DFT results

Crystal & Space group & System & Functional & Remark & Result & measured \\
\hline
Ag2 Cs2 Pt1 Te3 & P2$_1$/m & - & r²SCAN & - & bulk modulus 24 GPa & - \\
In3 Te2 & P-3m1 & no spin & r2SCAN+rVV10 & - & energy of formation -0.30 eV per atom & - \\
Mg2 Pd1 Te2 & I-42d & V$_{\mathrm{Mg}}^{×}$ & r2SCAN+rVV10 & - & change of the net moment by a vacancy 0.00 μB & - \\
B2 Hf1 Mg1 O6 & R-3 & - & r²SCAN & - & energy of formation -3.08 eV per atom & - \\
Gd2Th2UO10 & C2/m & - & r²SCAN & - & density 9.58 g/cm³; energy above competing phases 22 meV/atom; cohesive energy 7.44 eV/atom & - \\
SrAl4O6 & P-31c & - & HSE & - & calculated band gap 4.06 eV & - \\
Ba1 Ir2 O6(10-13) surface & P6$_3$/mcm & - & r²SCAN & - & surface energy 0.85 J/m² & - \\
Bi1 In1(100) surface & F-43m & - & r2SCAN+rVV10 & - & surface energy 0.49 J/m² & - \\
C9 Mo2 Nb9 & P-1 & - & r²SCAN & - & energy of formation -0.58 eV per atom & - \\
As5 Mg2 Sn2 Tl1(011) surface & P1 & - & r²SCAN & may be polar & surface energy 0.66 J/m² & - \\
BeGe2O5 & Pnnm & - & r²SCAN & - & density 4.68 g/cm³; energy above competing phases 49 meV/atom; cohesive energy 5.29 eV/atom & - \\
N16 Y7 Zr8(0001) surface & R-3m & - & GGA-PBEsol & - & work function 6.56 eV & - \\
Al8 La7 O24 Y1 & Pm-3m & - & HSE & - & density 6.46 g/cm³; energy above competing phases 23 meV/atom & - \\
Ca4Cu2Te3 & P-3m1 & (01-11) surface & GGA-PBEsol & - & surface energy 0.61 J/m² & - \\
cubic perovskite BaMoO$_3$ & - & - & r²SCAN & - & density 7.01 g/cm³; energy above competing phases -24 meV/atom; cohesive energy 5.88 eV/atom; states at Fermi level 0.31 per eV per atom & density = 7.079 g/cm³ (perovskite type, X-ray cell volume) \\
CaGa2Sb2 & R-3m & (10-11) surface & r²SCAN & - & surface energy 0.65 J/m² & - \\
La1 P1 Sr1 Te1 & R3m & - & HSE06+D3 & - & volume 30.5 Å³ per atom & - \\
La2 Sr1 Te4 & I-42d & - & HSE & - & calculated band gap 1.89 eV & - \\
CsHf6Te2 & Cmce & - & r2SCAN+rVV10 & - & density 10.56 g/cm³; cohesive energy 5.55 eV/atom; states at Fermi level 0.852 per eV per atom & - \\
Mn1 N3 Ni8 Zn3 & P4/mmm & compare: mixture & BEEF-vdW against the same mixture & - & energy in BEEF-vdW above the mixture of its competing phases 21 meV per atom & - \\
BaSr4Be2TiN6 & P4/nmm & - & GGA-PBEsol & - & net moment 0.00 μB per atom & - \\
Co3 S5 Se1 & P2$_1$ & - & the study of a magnetic slab (r2SCAN) & - & calculated gap in the insulating spin channel at the face 1.64 eV & - \\
Ca1 Mg2 N2 & P-3m1 & - & HSE & - & calculated least direct gap 3.25 eV & band gap = 3.2 eV (trigonal P-3m1, powder, 300 K, diffuse reflectance) \\
O5 Sb1 V1 & P2$_1$2$_1$2$_1$ & - & r²SCAN & - & shear modulus 34 GPa; Young's modulus 86 GPa & - \\
Cu1 O6 V2(201) surface & Pbam & - & r²SCAN & - & surface energy 0.48 J/m² & - \\
C41 Si39(001) surface & C2 & - & r²SCAN & - & surface energy 2.83 J/m² & - \\
Ba19Se21 & P-1 & - & r2SCAN+rVV10 & - & energy above competing phases 47 meV/atom & - \\
Hf1 O8 Pb3 & Cmmm & - & HSE & - & volume 13.5 Å³ per atom & - \\
Bi1 Se2 & P-3m1 & - & rev-vdW-DF2 & - & volume 26.9 Å³ per atom & - \\
Sc5Ti4N7 & C2/m & - & r²SCAN & - & density 4.49 g/cm³; energy above competing phases 30 meV/atom; cohesive energy 6.40 eV/atom; states at Fermi level 0.28 per eV per atom & - \\
Na1 O4 Ti5 & P6$_3$/mmc & - & r2SCAN+rVV10 & - & energy of formation -2.29 eV per atom & - \\
Mg1 O1 & R-3m & - & r²SCAN & - & energy of formation -2.93 eV per atom & Mg1 O1 (rock salt, Fm-3m): formation enthalpy = -143.9 kcal/mol \\